Simulation summary

Experimentally, ZnCu2Ni (P4/mmm) at ambient pressure has a volume of 12.01 Å³/atom (diffraction). GGA-PBE gives ZnCu2Ni [No. 123] (P = 12 GPa) a mean atomic volume of 11 Å3/atom.
rev-vdW-DF2 gives Sn2ZnGeO4 [No. 8] a mean atomic volume of 15 Å3/atom.
MACE-MPA-0+D3(BJ) (machine-learned potential) gives ordered Cd0.5Zn0.5S0.5Se0.5 [No. 160] a mean atomic volume of 24 Å3/atom.
GGA-PBEsol gives ordered MgSe0.25Te0.75 [No. 156] a mean atomic volume of 31 Å3/atom.
As measured, Fe2Sc (Fd-3m) has a volume of 14.53 Å³/atom (diffraction). GGA-PBEsol predicts that Fe2Sc [No. 227] has a mean atomic volume of 13 Å3/atom.
When unstrained TiO2 (P42/mnm) is measured, the volume is 10.39 Å³/atom (300 K, diffraction). LAK predicts that TiO2 [No. 154] (ε_biax = -1.6% in the (0001) plane) has a mean atomic volume of 20 Å3/atom.
PET-OMAD-S (machine-learned potential) predicts that WGeO4 [No. 52] (ε_biax = +0.5% in the (010) plane) has a mean atomic volume of 13 Å3/atom.
Experimentally, RuZr (Pm-3m) has a volume of 17.16 Å³/atom (diffraction). rSCAN predicts that B2 RuZr [No. 221] has a mean atomic volume of 17 Å3/atom.
DFT-LDA gives HgLiH2 [No. 123] (P = 10 GPa) a mean atomic volume of 10 Å3/atom.
Measurements on unstrained SiO2 (P6222) find a volume of 13.23 Å³/atom (diffraction). non-SCC DFTB (tight binding) gives β-quartz SiO2 (ε_biax = +2.4% in the (0001) plane) a mean atomic volume of 13 Å3/atom.
GGA-PBEsol gives AlGaScInS6 [No. 146] a mean atomic volume of 19 Å3/atom.
As measured, unstrained CoO (Fm-3m) has a volume of 9.71 Å³/atom (diffraction). MACE-MPA-0 (machine-learned potential) gives CoO [No. 160] (ε_biax = -1% in the (0001) plane) a mean atomic volume of 12 Å3/atom.
PET-OMat-S (machine-learned potential) gives ordered Sn1.5Ge1.5N4 [No. 146] (ε_biax = -1.6% in the (0001) plane) a mean atomic volume of 13 Å3/atom.
GFN1-xTB (tight binding) predicts that B4NAs3 [No. 25] has a mean atomic volume of 11 Å3/atom.
Experimentally, unstrained Cu (Fm-3m) has a volume of 11.81 Å³/atom (diffraction). GGA-PBEsol predicts that hcp Cu (ε_biax = -2% in the (0001) plane) has a mean atomic volume of 11 Å3/atom.
PET-MAD-S 1.6 (machine-learned potential) gives Zr4HfCN4 [No. 160] (ε_biax = -3% in the (0001) plane) a mean atomic volume of 12 Å3/atom.
Experiment gives ZrSiO4 (I41/amd) a volume of 10.99 Å³/atom (diffraction). GGA-PBEsol gives ZrSiO4 [No. 13] a mean atomic volume of 11 Å3/atom.
As measured, YSi2 (P6/mmm) has a volume of 17.71 Å³/atom (diffraction). PET-MAD-S 1.6 (machine-learned potential) predicts that AlB2-type YSi2 has a mean atomic volume of 19 Å3/atom.
GGA-PBE gives AuNi2 [I4/mmm] (no spin) a mean atomic volume of 13 Å3/atom.
GGA-PBEsol predicts that ordered Ca0.5Sr0.5TiO3 [No. 38] has a mean atomic volume of 12 Å3/atom.
GGA-PBEsol gives ZrMoN2 [P-6m2] a mean atomic volume of 11 Å3/atom.
MACE-MPA-0+D3(BJ) (machine-learned potential) gives ordered Ga0.5Al0.5As [No. 31] a mean atomic volume of 23 Å3/atom.
MACE-MPA-0 (machine-learned potential) gives ordered Ga0.5Al0.5P0.5Sb0.5 [No. 156] a mean atomic volume of 25 Å3/atom.
GGA-PBE gives Ti2InCsO6 [No. 123] a mean atomic volume of 13 Å3/atom.